Formula & Space group & Case & Functional & Remark & Result & experimental value \\
\hline
MgYPd2 & Fm-3m & - & PET-OMAD-S (machine-learned potential) & - & volume 18.4 Å³/atom & - \\
Ca6SeSTe4 & C2/m & - & r2SCAN & - & static dielectric constant 11.8 & - \\
Cs2Mg2AsSb & P4mm & - & r2SCAN & doubtful & mean lattice thermal conductivity at 300 K 1.802 W/(m K); lattice thermal conductivity across the c axis at 300 K 2.398 W/(m K); lattice thermal conductivity along the c axis at 300 K 0.610 W/(m K); mean lattice thermal conductivity at 300 K with a single isotope of each element 1.820 W/(m K) & - \\
Heusler TiPd2Sn & Fm-3m & - & r²SCAN-L & - & volume 16.8 Å³/atom & - \\
RbAsCl3F & P1 & -4.5% biaxial strain in the (001) plane, other dimensions held & PBEsol & - & energy relative to the unstrained cell 9.522 meV/atom; mean in-plane stress, positive in tension -1.304 GPa & - \\
GaAlB2Sb4 & Pmm2 & - & SevenNet-l3i5 (machine-learned potential) & - & shear modulus (Hill average) 22.39 GPa; Young's modulus (Hill average) 59.32 GPa; highest zone-centre vibration of the computed cell 429.3 cm⁻¹; energy of mixing from GaAl3Sb4 and GaB3Sb4 in the Pmm2 structure 74.67 meV/atom; Poisson's ratio (Hill average) 0.325; Vickers hardness (empirical estimate) 3.381 GPa & - \\
Mg3Ga & I4/mmm & - & LAK & doubtful: it includes the strain energy of another functional's geometry & formation energy -0.04 eV/atom & - \\
Ba2CdH6 & P-3m1 & - & r2SCAN & without LO-TO splitting & highest zone-center phonon frequency 1204 cm-1 & - \\
Nb3CN2 & P-62m & - & PET-OMAD-S (machine-learned potential) & - & bulk modulus 288 GPa & - \\
chalcopyrite MgSiAs2 & - & +0.8% biaxial strain in the (100) plane & HSE06 & - & computed band gap 1.89 eV & unstrained MgSiAs2 (I-42d): band gap 1.83 eV \\
Nb2Ni & I4/mcm & +2.4% biaxial strain in the (100) plane, other dimensions held & r2SCAN & - & mean distance to the nearest neighbour 2.601 Å; shortest distance from Ni to its first shell of neighbours 2.487 Å; longest distance from Ni to its first shell of neighbours 2.683 Å & - \\
CuAgHgSnSe2Te2 & C2 & +1.6% biaxial strain in the (010) plane & r²SCAN+D3(BJ)+SOC & - & computed band gap 0.00 eV & - \\
zircon-type HfSiO4 & - & +1.5% uniaxial strain along [001], other dimensions held & HSE06 & - & computed smallest direct gap 7.564 eV; energy relative to the unstrained cell 3.705 meV/atom; uniaxial stress, positive in tension 7.200 GPa & - \\
CaCdSi2N4 & I-4 & - & SevenNet-0 (machine-learned potential) & - & lowest optical phonon at the zone centre (negative if imaginary) 121.3 cm⁻¹ & - \\
TaNb2C2 & Immm & on the lattice of ZrNb2C2 & r2SCAN & - & mean distance to the nearest neighbour 2.216 Å; mean distance from the Ta site to its 4 nearest neighbours 2.283 Å & - \\
InGa2AsNSb & P1 & - & optB86b-vdW & doubtful: it includes the strain energy of another functional's geometry & formation energy -0.10 eV/atom & - \\